Simulation summary

compound  symmetry  system  theory  remark  result  experiment
Li2VNbO6  R-3  -  MACE-MPA-0+D3(BJ) (machine-learned potential)  without LO-TO splitting  highest phonon wavenumber at q = 0 (without LO–TO splitting) 843 cm⁻¹  -
LiPN2  I-42d  -  optB88-vdW  -  harmonic mean of the directional hole effective masses 1.272 m₀  -
ordered Ga0.25Al0.75N  P-4m2  -2.4% (110) biaxial strain  r²SCAN  -  me* 0.38 m₀  -
Sc2InAlN4  P4/mmm  -  r²SCAN+SOC  -  mean atomic volume 11.1 A^3/atom  -
Ga3In5Se5S3  Pm  +3% (001) biaxial strain  r²SCAN+D3(BJ)  -  distance from Ga to its farthest first-shell neighbor 2.629 angstrom; relative change in the (001) interplanar spacing -2.262 %  -
SnZnO2  P4mm  -  LDA  doubtful: it includes the strain energy of another functional's geometry  formation energy from the elements -1.33 eV per atom  -
SnGe4Pb  C2  -  revPBE  -  formation energy from the elements 0.21 eV per atom  -
Ga2In4P5As  Pm  -2% (100) biaxial strain  PBE  -  strain energy per atom 6.219 meV atom⁻¹; average in-plane stress (tensile positive) -2.007 GPa  -
TaAlBa2O6  Fm-3m  initialized in the R-3 phase  LDA  -  calculated smallest direct gap 3.633 eV  -
ZnAuNiPd  P42/mmc  -  PBEsol  doubtful: the cells may differ in a second way, such as a distortion that only some of them made, so their differences needn't come from the stated change  calculated density 12.94 g/cm^3; mean nearest-neighbor separation 2.653 angstrom  -
Zn2HfGe  P4/mmm  -  PBEsol  without LO-TO splitting  highest phonon wavenumber at q = 0 (without LO–TO splitting) 218 cm⁻¹  -
W4S3Se5  P3m1  -3% biaxial strain in the (0001) plane  PBE+D3(BJ)  -  mean atomic volume 17.9 A^3/atom  -
Ti2PbCaO6  Pmm2  -1.5% [010] uniaxial strain  LDA  doubtful: it includes the strain energy of another functional's geometry  strain energy per atom 0.782 meV atom⁻¹  -
InTl5Y2  I4/mmm  -  PBEsol  doubtful  electronic DOS in a window of about ±0.2 eV centered on the Fermi energy 0.491 states/eV per atom  -
NiCuSe2  P3m1  -  PET-OMat-S (machine-learned potential)  -  formation energy from the elements -0.15 eV per atom  -
L21 Co2MnSi  -  -  LDA  -  net magnetic moment μ 1.25 μ_B/atom  saturation moment per atom 1.268 μB (L2_1 full Heusler, 4 K, neutron diffraction)